rhombohedral Ba₂BiO₆Ta, -1% strain applied along the [0001] axis | optB88-vdW | calculated band-gap energy: 2.59 eV; vs measured: Ba2BiO6Ta (R-3): band gap = 3.2 eV (film, 40 nm, optical absorption)